PBEsol run on tetragonal Fe2 La1 P2 in I4/mmm, at a pressure of 2.5 GPa finished: a = 3.774 angstrom, unit-cell edge length c = 10.53 angstrom, ρ_calc = 6.918 g/cm³, average nearest-neighbor distance = 2.358 angstrom, average of the 22 shortest interatomic distances from the La site = 3.325 angstrom; vs experimental value: Fe2 La1 P2 (I4/mmm) at ambient pressure: a = 3.838, c = 11.006 Å (295 K)
PBEsol run on trigonal Al2 B1 N3 in P3m1 finished: a = 2.940 angstrom, unit-cell edge length c = 7.202 angstrom, ρ_calc = 3.291 g/cm³, average nearest-neighbor distance = 1.722 angstrom
PBEsol run on Mg3CdN2I2 in Cmm2, +0.8% uniaxial strain along [010] finished: a = 7.449 angstrom, b = 7.677 angstrom, unit-cell edge length c = 6.187 angstrom, ρ_calc = 4.385 g/cm³, average nearest-neighbor distance = 2.269 angstrom, smallest first-neighbour distance of magnesium = 2.047 angstrom
PBE run on cubic Re1 S1 Te1 in F4̄3m finished: a = 10.18 angstrom, ρ_calc = 8.704 g/cm³, average nearest-neighbor distance = 2.508 angstrom; vs experimental value: a = 10.057 Å (diffraction)
r2SCAN run on Pt4Si3Ge in Pm, +1.5% biaxial strain in the (001) plane finished: a = 5.754 angstrom, b = 3.678 angstrom, unit-cell edge length c = 5.931 angstrom, ρ_calc = 12.40 g/cm³, average nearest-neighbor distance = 2.428 angstrom, smallest first-neighbour distance of platinum = 2.404 angstrom
PBE run on cubic Laves phase LuAl₂ in Fd3̄m finished: a = 7.758 angstrom, ρ_calc = 6.512 g/cm³, average nearest-neighbor distance = 2.901 angstrom, smallest first-neighbour distance of lutetium = 3.216 angstrom, maximum first-shell Lu–neighbour separation r_max = 3.360 angstrom; vs experimental value: a = 7.744 Å (powder XRD), density 6.552 g/cm³ (X-ray density)
PBE run on rhombohedral ordered AgCl₀.₅Br₀.₅ in R3̄m, biaxially strained by -3% in the (0001) plane finished: a = 3.932 angstrom, unit-cell edge length c = 20.62 angstrom, ρ_calc = 5.972 g/cm³, average nearest-neighbor distance = 2.830 angstrom, smallest first-neighbour distance of chlorine = 2.813 angstrom, maximum first-shell Cl–neighbour separation r_max = 2.813 angstrom
PBE run on orthorhombic Au2 P1 Pb1 Sb1 in Amm2 finished: a = 12.11 angstrom, b = 3.608 angstrom, unit-cell edge length c = 12.18 angstrom, ρ_calc = 9.410 g/cm³, average nearest-neighbor distance = 2.524 angstrom
PBEsol run on PbSnSe2 in R-3m, at 2 GPa finished: a = 4.211 angstrom, unit-cell edge length c = 20.66 angstrom, ρ_calc = 7.597 g/cm³, average nearest-neighbor distance = 2.962 angstrom, smallest first-neighbour distance of lead = 3.014 angstrom, maximum first-shell Pb–neighbour separation r_max = 3.014 angstrom
PBE run on Ga2Al3BN6 in P3m1 finished: a = 3.076 angstrom, unit-cell edge length c = 15.02 angstrom, ρ_calc = 4.252 g/cm³, average nearest-neighbor distance = 1.829 angstrom
PBE run on GeSc2SeTe3 in Imm2, -2.4% biaxial strain in the (001) plane finished: a = 5.672 angstrom, b = 5.749 angstrom, unit-cell edge length c = 11.68 angstrom, ρ_calc = 5.441 g/cm³, average nearest-neighbor distance = 2.757 angstrom, smallest first-neighbour distance of selenium = 2.549 angstrom
PBEsol run on monoclinic Ba2 Cd3 Li2 Sn3 in Cm (remark: doubtful: the k-mesh, or the interpolation on it, may be too coarse) finished: a = 12.83 angstrom, b = 4.762 angstrom, unit-cell edge length c = 9.468 angstrom, ρ_calc = 6.076 g/cm³, average nearest-neighbor distance = 2.906 angstrom, lattice parameter β (conventional cell) = 112.0 deg
PBEsol run on rhombohedral ordered CdS₀.₂Se₀.₈ in R3m finished: a = 4.269 angstrom, unit-cell edge length c = 52.32 angstrom, ρ_calc = 5.490 g/cm³, average nearest-neighbor distance = 2.602 angstrom, smallest first-neighbour distance of sulfur = 2.528 angstrom, maximum first-shell S–neighbour separation r_max = 2.571 angstrom
PBE run on tetragonal Mo3 P1 in I4̄2m finished: a = 9.833 angstrom, unit-cell edge length c = 4.844 angstrom, ρ_calc = 9.043 g/cm³, average nearest-neighbor distance = 2.474 angstrom, smallest first-neighbour distance of molybdenum = 2.441 angstrom, maximum first-shell Mo–neighbour separation r_max = 3.195 angstrom; vs experimental value: a = 9.794, c = 4.827 Å (α-V3S type), density 9.07 g/cm³ (tetragonal)
r2SCAN run on bromargyrite (AgBr) finished: a = 5.784 angstrom, ρ_calc = 6.447 g/cm³, average nearest-neighbor distance = 2.892 angstrom; vs experimental value: a = 5.77 Å (fcc), density 6.474 g/cm³ (bromyrite)
PBEsol run on anatase TiO₂, biaxially strained by -1% in the (110) plane finished: a = 3.775 angstrom, unit-cell edge length c = 9.468 angstrom, ρ_calc = 3.932 g/cm³, average nearest-neighbor distance = 1.928 angstrom, smallest first-neighbour distance of oxygen = 1.928 angstrom, maximum first-shell O–neighbour separation r_max = 1.977 angstrom; vs experimental value: unstrained TiO2 (anatase, I41/amd): a = 3.78, c = 9.51 Å (300 K), density 3.8 g/cm³ (specific gravity)
PBEsol run on monoclinic Cu7 Ni1 in C2/m finished: a = 8.712 angstrom, b = 5.043 angstrom, unit-cell edge length c = 4.349 angstrom, ρ_calc = 9.271 g/cm³, average nearest-neighbor distance = 2.506 angstrom, lattice parameter β (conventional cell) = 109.3 deg
r2SCAN run on trigonal ordered Cd₀.₂Zn₀.₈S in P3m1, biaxially strained by +2% in the (0001) plane finished: a = 3.939 angstrom, unit-cell edge length c = 31.59 angstrom, ρ_calc = 4.179 g/cm³, average nearest-neighbor distance = 2.358 angstrom, smallest first-neighbour distance of sulfur = 2.329 angstrom, maximum first-shell S–neighbour separation r_max = 2.542 angstrom
PBE run on monoclinic Cu1 F4 Na2 in P2₁/c, ε_[010] = +3%, uniaxial finished: a = 3.331 angstrom, b = 9.709 angstrom, unit-cell edge length c = 5.673 angstrom, ρ_calc = 3.363 g/cm³, average nearest-neighbor distance = 2.053 angstrom, smallest first-neighbour distance of sodium = 2.315 angstrom; vs experimental value: Cu1 F4 Na2 (P21/c): a = 3.267 Å (single crystal, single-crystal X-ray diffraction, on the paper's own axes)
r2SCAN+D3(BJ) run on monoclinic ordered W₀.₅Mo₀.₅S₀.₂₅Se₁.₇₅ in Pm finished: a = 5.685 angstrom, b = 3.283 angstrom, unit-cell edge length c = 12.98 angstrom, ρ_calc = 7.845 g/cm³, average nearest-neighbor distance = 2.496 angstrom, lattice parameter β (conventional cell) = 90.01 deg
PBEsol run on tetragonal In2 Na1 in I4/mmm finished: a = 3.282 angstrom, unit-cell edge length c = 14.22 angstrom, ρ_calc = 5.476 g/cm³, average nearest-neighbor distance = 3.239 angstrom
PBEsol run on monoclinic Cu3 Ni1 Pt2 in Cm, biaxially strained by -3% in the (001) plane finished: a = 12.87 angstrom, b = 2.587 angstrom, unit-cell edge length c = 4.500 angstrom, ρ_calc = 14.65 g/cm³, average nearest-neighbor distance = 2.470 angstrom, smallest first-neighbour distance of nickel = 2.440 angstrom
PBEsol run on trigonal Cr2 Hf1 N4 W1 in P3m1, biaxially strained by -1% in the (0001) plane (remark: doubtful) finished: a = 2.783 angstrom, unit-cell edge length c = 21.96 angstrom, ρ_calc = 11.78 g/cm³, average nearest-neighbor distance = 2.073 angstrom, smallest first-neighbour distance of chromium = 2.003 angstrom, maximum first-shell Cr–neighbour separation r_max = 2.101 angstrom
rev-vdW-DF2 run on orthorhombic ordered Sn₀.₅Ge₀.₅Se in Cmc2₁, biaxially strained by +1.6% in the (100) plane finished: a = 5.849 angstrom, b = 5.989 angstrom, unit-cell edge length c = 12.08 angstrom, ρ_calc = 5.481 g/cm³, average nearest-neighbor distance = 2.685 angstrom, smallest first-neighbour distance of selenium = 2.608 angstrom